Computed values

| formula | space group | functional | volume [Å³/atom] | experiment |
|---|---|---|---|---|
| tetragonal NaTc2As2 | I4/mmm, #139 | r2SCAN | 20.1 | - |
| rhombohedral V2CN | R3m, #160 | r2SCAN | 8.8 | - |
| rhombohedral Bi4Te3Se3 | R3m, #160 | r²SCAN+D4 | 32.3 | - |
| monoclinic RbCoF4 | P21/c, #14 | r²SCAN+U | 14.9 | - |
| monoclinic LaY3S6 | P21/m, #11 | HSE06 | 23.9 | - |
| PrN | P63mc | r2SCAN | 20.7 | PrN (Fm-3m): volume 18.63 Å³/atom (diffraction) |
| orthorhombic VMo2Si6 | C222, #21 | r2SCAN | 13.1 | - |
| orthorhombic BaRu2O6 | F222, #22 | r2SCAN | 13.7 | - |